Calculated properties

According to DFT (r2SCAN), Ca2VO3 in No. 71 (+0.8% [010] uniaxial strain) has a V/N of 12.3 Å³/atom.
According to DFT (LDA), LiPS in No. 11 has a V/N of 17.7 Å³/atom.
According to DFT-PBEsol, BaZnO2 in No. 63 ((010) plane strained biaxially by +1%) has a V/N of 15.4 Å³/atom. Experiment gives unstrained BaZnO2 (P3121) a volume of 17.00 Å³/atom (diffraction).
At the DFT-PBEsol level, β-MoB in No. 63 ((010) plane strained biaxially by +0.5%) shows a V/N of 10.2 Å³/atom. As measured, unstrained MoB (I41/amd) has a volume of 10.23 Å³/atom (diffraction).